B6P2AsSb3 (P3m1, no. 156) by r2SCAN (remark: without LO-TO splitting) → highest optical phonon frequency at Γ 775 cm-1
Cs2SnBrI3 (Immm, no. 71) by LDA → reciprocal of the direction-averaged inverse hole effective mass 0.091 mₑ, Hill shear modulus 5.11 GPa, E_Hill 13.93 GPa, Poisson's ratio (Voigt–Reuss–Hill average) 0.364, polycrystalline longitudinal sound velocity 2.324 km/s
Sb4AlNAs4 (I-4, no. 82), -1% [110] uniaxial strain by r2SCAN → atomic volume 24.8 A^3/atom
MgFeO4 (Pnc2, no. 30), lattice parameters set to MgRuO4 values by PBEsol → density of electronic states g(E) within roughly 0.4 eV on either side of the Fermi level 0.464 states/eV per atom, spin polarization near the Fermi level 64.13 %, largest on-site spin moment 1.614 Bohr magnetons
ZrTeHI (R3m) by SevenNet-0+D3(BJ) (machine-learned potential) → elastic stiffness coefficient c44 11.23 GPa, Poisson's ratio (Voigt–Reuss–Hill average) 0.279
CdVO3 (Cmcm, no. 63) by SOGGA → atomic volume 16.0 A^3/atom [experiment: CdVO3 (Pnma): volume 13.39 Å³/atom (diffraction)]
rutile-type ZrO2, +3% (001) biaxial strain by TASK → calculated band gap 4.61 eV [experiment: unstrained ZrO2 (P21/c): band gap 5.5 eV]
Ag3CuCl4 (I-42m, no. 121) by r²SCAN+rVV10 → formation energy per atom -0.58 eV/atom
AlBAs2 (P-4m2), +1.6% uniaxial strain along [001] by LDA → atomic volume 17.7 A^3/atom
Hf2NiAu (P4mm, no. 99) by revTPSS (remark: doubtful: it includes the strain energy of another functional's geometry) → formation energy per atom -0.41 eV/atom
Ca2LaNbO6 (R-3) by MACE-MPA-0+D3(BJ) (machine-learned potential) → softest optical mode frequency at q = 0 (negative if unstable) 90.67 cm-1
VRuPtAu (Pmmm) by r2SCAN (remark: doubtful) → atomic volume 14.9 A^3/atom
B11 TiAg (P4/nmm) by r2SCAN → softest optical mode frequency at q = 0 (negative if unstable) 92.41 cm-1
Ca4Bi2O (I4/mmm, no. 139) by r2SCAN (remark: without LO-TO splitting) → highest optical phonon frequency at Γ 316 cm-1
AlGa3Sb2Bi2 (Fmm2, no. 42) by MACE-MPA-0 (machine-learned potential) → bulk modulus B0 48 GPa
LaSc2Ga2N5 (R-3m, no. 166) by PBEsol (remark: without LO-TO splitting) → highest optical phonon frequency at Γ 611 cm-1
SiO2 (Ibam, no. 72), -3.6% (010) biaxial strain by PET-OMat-S (machine-learned potential) → total energy per atom referenced to zero strain 9.430 meV per atom, mean biaxial stress (tension positive) -3.331 GPa
HgZn7S6Te2 (P3m1, no. 156), +2% (0001) biaxial strain by Stillinger-Weber (force field) → total energy per atom referenced to zero strain 10.23 meV per atom, mean biaxial stress (tension positive) 3.351 GPa
Ni2ZrTiO6 (R3) by HSE06 → formation energy per atom -2.59 eV/atom
Cr2Co (Fd-3m), -0.5% biaxial strain in the (111) plane by PBEsol (remark: without LO-TO splitting) → highest optical phonon frequency at Γ 353 cm-1
Cu2InAlOSe3 (P1, no. 1) by MACE-MPA-0+D3(BJ) (machine-learned potential) (remark: without LO-TO splitting) → highest optical phonon frequency at Γ 640 cm-1
Ba6HfO8 (Fm-3m), at 4 GPa by AK13 → ε∞ (isotropic average) 3.478, zero-frequency electronic refractive index (directional average) 1.865, linear birefringence (e-ray index minus o-ray index) 0.000
NaGaSeTe (I212121, no. 24) by SCAN+rVV10 (remark: doubtful: it includes the strain energy of another functional's geometry) → formation energy per atom -0.78 eV/atom
InAlP2 (P-4m2, no. 115) by evGW0@PBEsol → calculated band gap 2.21 eV [experiment: Al0.5In0.5P (alloy, F-43m): smallest direct gap 2.69 eV (film, 5 K)]